Computed values

| formula | space group | system | functional | remark | result | measured |
|---|---|---|---|---|---|---|
| Nb2Zr2HfN5 | R3m | -0.8% biaxial strain parallel to (0001) | DFT (PBE) | - | volume 11.4 Å³ per atom | - |
| InAgAuPd | F-43m | - | DFT-LDA | - | density of states within about 0.2 eV of the Fermi level 0.315 states/eV per atom; mean Fermi velocity 11.71 10⁵ m/s; elastic constant C11 152.2 GPa; elastic constant C12 161.4 GPa; elastic constant C44 72.84 GPa | - |
| TiSiC2 | Pmm2 | fixed PbSiC2 cell | DFT (PBEsol) | - | density of states within about 0.2 eV of the Fermi level 0.674 states/eV per atom; mean Fermi velocity 2.832 10⁵ m/s | - |
| 2H-WSSe | - | +1% biaxial strain parallel to (0001) | PBE+D3(BJ) | - | hole mass (harmonic mean over directions) 0.672 m_e; energy relative to the unstrained cell 3.025 meV/atom; mean in-plane stress, positive in tension 2.568 GPa | - |
| MoReTe4 | P-6m2 | - | DFT (PBE) | doubtful: it includes the strain energy of another functional's geometry | formation energy 0.06 eV per atom | - |
| D022 Al3Ta | I4/mmm | - | PET-OMat-S (machine-learned potential) | - | volume 16.0 Å³ per atom | volume 15.75 Å³/atom (293 K, diffraction) |
| Ag7Mg | P-6m2 | - | DFT (PBE) | - | density of states within about 0.2 eV of the Fermi level 0.322 states/eV per atom | - |
| ordered CdSe0.75S0.25 | P-43m | - | CHGNet 0.3.0 (machine-learned potential) | - | volume 29.0 Å³ per atom | - |
| Ti2NiCo3 | Amm2 | - | EAM (force field) | - | bulk modulus 142 GPa | - |
| GaB2N2P | P3m1 | fixed AlB2N2P cell | PBE0 | - | theoretical band gap 2.14 eV | - |
| HgInNaSc | P4/nmm | - | PET-OMat-S (machine-learned potential) | - | volume 23.3 Å³ per atom | - |
| SnGaCo | I4mm | - | PET-OMat-S (machine-learned potential) | - | formation energy 0.08 eV per atom | - |
| SbGaAs2 | Cm | - | DFT (PBEsol) | - | mean distance from the Sb site to its 4 nearest neighbours 2.861 Å | - |
| ordered SrHf0.5Zr0.5O3 | P2_1/c | +2.4% biaxial strain parallel to (001) | r2SCAN meta-GGA | - | longest distance from Zr to its first shell of neighbours 2.144 Å; strain normal to the (001) plane -1.759 % | - |
| rock-salt CsI | - | +1% biaxial strain parallel to (111) | DFT (PBEsol) | without LO-TO splitting | highest zone-center phonon frequency 61 cm⁻¹ | unstrained CsI (Pm-3m): highest zone-centre phonon 63.71 cm⁻¹ (measured phonon dispersion) |
| GdLiOS | P4/nmm | (001) biaxial strain, ε∥ = +1%, ε⊥ = 0 | DFT (PBE) | - | mean distance to the nearest neighbour 2.361 Å; shortest distance from S to its first shell of neighbours 2.444 Å; longest distance from S to its first shell of neighbours 2.444 Å | - |
| NiPtFe2 | Pmm2 | - | DFT-LDA | - | volume 11.8 Å³ per atom | - |
| ordered NbW0.5Mo0.5O4 | Pmmm | - | PET-OMat-S (machine-learned potential) | doubtful: it relaxed to a cell whose proportions differ from the given one's by over 8%; without LO-TO splitting | highest zone-center phonon frequency 634 cm⁻¹ | - |
| Mn4CaO8 | R-3m | +0.5% biaxial strain parallel to (0001) | PW91 | - | theoretical band gap 0.00 eV | - |
| ordered W0.5Mo0.5Se2 | P-6m2 | (0001) biaxial strain, ε∥ = +3%, ε⊥ = 0 | GFN1-xTB (tight binding) | - | lowest optical phonon at the zone centre (negative if imaginary) 16.14 cm⁻¹ | - |
| ordered Hf0.5Zr0.5O2 | P-4m2 | at 3 GPa | DFT (PBEsol) | - | lattice constant a 3.553 Å; lattice constant c 5.123 Å; density 8.570 g/cm³; mean distance to the nearest neighbour 2.061 Å; shortest distance from O to its first shell of neighbours 2.056 Å; longest distance from O to its first shell of neighbours 2.066 Å | - |
| NiLiF4 | Cmmm | - | DFT (PBE) | - | volume 10.8 Å³ per atom | - |
| Ge2Sb2Te5 | P-1 | - | DFT (PBEsol) | - | density 6.341 g/cm³ | Ge2Sb2Te5 (trigonal, P-3m1): density 6.441 g/cm³ (X-ray density) |
| ordered BaSi1.5Ge0.5 | Imm2 | +1.5% [010] uniaxial strain | DFT (PBEsol) | - | longest distance from Si to its first shell of neighbours 2.543 Å; mean transverse strain -0.431 % | - |
| MgSn2O3 | Cmm2 | - | RPBE | doubtful: it relaxed to a cell whose proportions differ from the given one's by over 8% | theoretical band gap 1.92 eV | - |
| Zr2PbBaO6 | Pmm2 | +3% [001] uniaxial strain | MACE-MPA-0 (machine-learned potential) | - | volume 15.5 Å³ per atom | - |
| LaO | R3m | - | DFT (PBE) | - | density 5.656 g/cm³; mean distance to the nearest neighbour 2.452 Å; lattice constant a 4.006 Å; lattice constant c 9.815 Å; mean distance from the La site to its 4 nearest neighbours 2.453 Å | - |
| AgCuPdSn | F-43m | - | DFT (PBE) | - | density 9.816 g/cm³; mean distance to the nearest neighbour 2.793 Å; lattice constant a 6.450 Å; mean distance from the Pd site to its 8 nearest neighbours 2.793 Å | - |
| Zn5SSe2Te2 | R3m | - | revPBE | - | volume 25.9 Å³ per atom | - |
| MoW2C3 | P-6m2 | - | r2SCAN meta-GGA | - | lattice constant a 2.916 Å; lattice constant c 8.502 Å; density 13.25 g/cm³; mean distance to the nearest neighbour 2.200 Å; shortest distance from Mo to its first shell of neighbours 2.199 Å; longest distance from Mo to its first shell of neighbours 2.199 Å | - |
| B2 RuTi | Pm-3m | +2.4% [110] uniaxial strain | PET-OMat-S (machine-learned potential) | - | energy relative to the unstrained cell 6.485 meV/atom; uniaxial stress, positive in tension 5.889 GPa | - |
| W3Re | Immm | +1.5% uniaxial strain along [001] | EAM (force field) | - | energy relative to the unstrained cell 4.455 meV/atom; uniaxial stress, positive in tension 6.334 GPa | - |